Calculated properties

β-mercuric sulfide (F-43m, cubic) was studied in revPBE, where its calculated band gap equals 0.00 eV. When HgS (F-43m) is measured, the optical gap is 0.54 eV (film, absorption edge from transmission and reflection).
Within DFT (PBEsol), rock-salt zirconium monocarbide (Fm-3m, cubic) (under 3 GPa pressure) is found to have a lattice constant a of 4.652 Å, a density of 6.810 g/cm³, a mean distance to the nearest neighbour of 2.326 Å, a shortest distance from C to its first shell of neighbours of 2.326 Å, a longest distance from C to its first shell of neighbours of 2.326 Å and a change in volume of -1.229 %. As measured, ZrC (NaCl type, Fm-3m) at ambient pressure has a = 4.683 Å (296 K). As measured, ZrC (cubic, Fm-3m) at ambient pressure has a density of 6.56 g/cm³ (theoretical).
Within PET-OMat-S (machine-learned potential), AlCuTa$_{2}$ (P4/mmm, tetragonal) is found to have a shear modulus (Hill average) of 60.06 GPa, a Young's modulus (Hill average) of 160.5 GPa, an elastic constant C11 of 285.9 GPa, an elastic constant C12 of 91.10 GPa, an elastic constant C13 of 128.8 GPa and an elastic constant C33 of 209.3 GPa.
LuCsS$_{2}$ (R-3m, rhombohedral) was studied in PET-OMAD-S (machine-learned potential) (remark: without LO-TO splitting), where its top optical phonon equals 256 cm-1.